First-principles data

## Ba1 Pt1 Sn1 Zn2 (I4mm, No. 107)
BLYP results
volume: 26 Å³ per atom

## W2NiAl3 (R-3m)
PET-OMat-S (machine-learned potential) results
bulk modulus: 176 GPa

## Nb1 O4 Sc1 (C2/m, No. 12), +2.4% biaxial strain in the (001) plane
G0W0+BSE results
binding energy of the lowest direct exciton: 0.957 eV
energy of the lowest bright exciton: 4.753 eV
refractive index at 589 nm with excitons: 2.143

## As1 Be1 Ca1 H1 (P3m1, No. 156)
MACE-MPA-0 (machine-learned potential) results
remark: without LO-TO splitting
highest zone-center phonon frequency: 1431 cm⁻¹

## C1 Ge3 Si2 Sn1 Zr1 (Cm, No. 8)
PET-MAD-S 1.6 (machine-learned potential) results
volume: 20 Å³ per atom

## C3 Hf1 Nb1 Ta1 (P3m1, No. 156), +2.4% biaxial strain in the (11-20) plane, other dimensions held
HSE06 results
computed band gap: 0.0 eV

## CdZn2In2O6 (R3m), -3% biaxial strain in the (11-20) plane
r2SCAN results
mean in-plane stress, positive in tension: -4.855 GPa

## Cl6 Cs2 In1 K1 (R-3, No. 148)
r2SCAN results
remark: doubtful
hole mass (harmonic mean over directions): 2.994 m_e

## Mg1 Pb2 Se4 Zn1 (P-42m, No. 111)
PET-OMat-S (machine-learned potential) results
lowest optical phonon at the zone centre (negative if imaginary): 34.07 cm⁻¹

## Ge3 Pb5 (R3m, No. 160)
LDA results
density of states within about 0.2 eV of the Fermi level: 0.229 states/eV per atom

## Co1 Ge1 Si1 (F-43m, No. 216)
MACE-MPA-0 (machine-learned potential) results
bulk modulus: 158 GPa

## B2 O4 S1 Se1 Y2 (Cm, No. 8)
SevenNet-l3i5 (machine-learned potential) results
bulk modulus: 52 GPa

## Hg1 S4 Te2 Zn5 (Cm, No. 8)
r²SCAN+rVV10 results
formation energy: -0.7 eV per atom

## As3 Br1 Zn2 (C2/c, No. 15)
HSE06 results
computed smallest direct gap: 2.355 eV

## Cd1 O3 Sr2 (I4/mmm, No. 139)
PBEsol results
lowest optical phonon at the zone centre (negative if imaginary): 53.91 cm⁻¹
mean electronic relative permittivity: 4.841
long-wavelength refractive index (mean over directions): 2.200

## Cl3 K1 Rb2 (P-3m1, No. 164)
PET-MAD-S 1.6 (machine-learned potential) results
elastic constant C44: 14.77 GPa
Poisson's ratio (Hill average): 0.249
longitudinal speed of sound in a polycrystal: 3.457 km/s
transverse speed of sound in a polycrystal: 1.997 km/s
elastic Debye temperature: 203.0 K

## Au1 Pd1 Zn1 (I4mm, No. 107)
PBEsol results
volume: 15 Å³ per atom

## As1 B1 Si2 (I-42d, No. 122), at 4.5 GPa
HSE06 results
volume: 16 Å³ per atom

## Ti3C2Ga (P63/mmc)
PET-OMAD-S (machine-learned potential) results
shear modulus (Hill average): 114.6 GPa
Young's modulus (Hill average): 276.6 GPa
elastic constant C11: 323.3 GPa
elastic constant C12: 91.23 GPa
elastic constant C13: 79.94 GPa
elastic constant C33: 271.7 GPa

## C5 Ge1 Si4 (I-4, No. 82)
GFN1-xTB (tight binding) results
volume: 11 Å³ per atom

## gudmundite (FeSbS)
r2SCAN results
volume: 16 Å³ per atom
measured: volume = 16.59 Å³/atom (diffraction)

## Cd3 Hg1 Mn2 Te6 (P3m1, No. 156)
HSE06 results
remark: not the ground state
computed band gap: 1.1 eV

## Co1 Pt8 (I4/mmm, No. 139)
MEAM (force field) results
remark: without LO-TO splitting
highest zone-center phonon frequency: 184 cm⁻¹

## Co4 Ga3 Mn1 (R-3m, No. 166), -3.6% biaxial strain in the (0001) plane
r²SCAN+rVV10 results
net magnetic moment: 0.7 μB per atom